First-principles data

## TiRuO4 [Cmmm], (100)-oriented surface, thickness t = 6.5 Å
PBEsol results
average nearest-neighbor distance: 1.870 Å
height difference between the highest and lowest nuclei in the film: 5.940 Å
minimum interatomic distance: 1.818 Å

## rock-salt germanium carbide
PBEsol results
DOS within ~0.2 eV of E_F: 0.420 states/eV per atom
mean carrier speed at the Fermi energy: 6.989 10⁵ m/s

## ordered Sn1.5Ge1.5N4 [P-6]
PET-OMat-S (machine-learned potential) results
V/N: 14.7 Å³ per atom

## rock-salt magnesium oxide
r²SCAN results
Hill-averaged shear modulus G_H: 135.1 GPa
polycrystalline Young's modulus (Hill): 319.1 GPa
elastic constant C11: 310.7 GPa
elastic constant C12: 94.66 GPa
elastic constant C44: 157.0 GPa
Poisson's ratio from the Hill-averaged bulk and shear moduli: 0.181
measured: shear modulus 131 GPa (periclase, 298 K, VRH aggregate from single-crystal moduli), Young's modulus 294 GPa, C11 289 GPa (rock-salt), C12 93 GPa (periclase, single crystal, 298 K, adiabatic), C44 148 GPa (single crystal, 293 K, ultrasonic), Poisson's ratio 0.175

## HfTa2C3 [P-3m1], (10-10)-oriented surface, thickness t = 8.3 Å
PBE results
vacuum work function: 4.48 eV

## lutetium oxide (Lu2O3) [Ia-3], neutral Lu-site vacancy (site 2 of 2), 40-atom simulation cell, O-rich chemical potentials
LDA results
remark: doubtful: it includes the strain energy of another functional's geometry
E_form: 4.35 eV

## fcc scandium, Ta at a substitutional site, 1 in every 27 substituted
r²SCAN results
substitution energy E_sub: 0.41 eV

## CoNiO4 [P2/m]
PBEsol results
remark: doubtful: it includes the strain energy of another functional's geometry
ΔE_f: -0.91 eV/atom